According to revTPSS, MoPtTi$_2$ in P4/mmm, tetragonal (remark: doubtful) has a Fermi-surface average of v$_F$ of 3.194 10⁵ m/s. According to DFT-PBEsol, BaLaMn$_2$S$_5$ in P4/mmm, tetragonal (at a pressure of 2 GPa) has a magnetization M of 0.90 μB/atom. According to DFT (LDA), CoNi$_2$Zn in P4/mmm, tetragonal has a magnetization M of 0.59 μB/atom. At the DFT-r2SCAN level, MgSn3C in Pm-3m shows a density of states within about 0.2 eV of the Fermi energy of 0.578 states/eV per atom. According to SCAN, YScO3 in Pnma has a calculated smallest valence-to-conduction band gap at the same k-point of 5.048 eV. According to DFT-PBEsol, Ga$_2$La in Fd-3m, cubic has an atomic volume of 20.9 Å3/atom. Experiment gives Ga2La (P6/mmm) a volume of 23.71 Å³/atom (diffraction). According to HSE06+D3, C$_5$H$_5$NO$_3$S in P2$_1$/c, monoclinic (at a pressure of 3 GPa) has an atomic volume of 8.7 Å3/atom. Experiment gives C5H5NO3S (P21/c) at ambient pressure a volume of 10.26 Å³/atom (298 K, diffraction). According to DFT-r2SCAN, Cr$_2$FeO$_8$Sr in P-3m1, trigonal has an atomic volume of 14.2 Å3/atom. At the DFT-PBEsol level, Co$_2$CuO$_5$Sr$_2$ in Amm2, orthorhombic (cell parameters taken from Ca$_2$Co$_2$CuO$_5$) shows a density of states within about 0.2 eV of the Fermi energy of 0.642 states/eV per atom, a spin polarisation near the Fermi level of -55.25 % and a maximum local spin moment of 1.445 μB. According to DFT-HSE06, Cu$_3$Ga$_2$Pd$_3$ in Pmmm, orthorhombic has a density of states within about 0.2 eV of the Fermi energy of 0.179 states/eV per atom, a Voigt–Reuss–Hill shear modulus of 56.67 GPa, a VRH Young's modulus of 150.8 GPa, a ν$_{VRH}$ of 0.331, a longitudinal sound velocity v$_l$ (polycrystalline) of 4.759 km s⁻¹ and a polycrystalline transverse sound velocity of 2.394 km s⁻¹. At the r2SCAN+D3(BJ) level, Bi$_2$ITe in R-3m, rhombohedral (under biaxial strain of -2.4% in the (0001) plane) shows an atomic volume of 37.6 Å3/atom. At the MACE-MPA-0 (machine-learned potential) level, HfNbSi$_2$W$_2$ in Amm2, orthorhombic shows a frequency of the lowest Γ-point optical mode (negative values denote imaginary frequencies) of 38.14 cm⁻¹.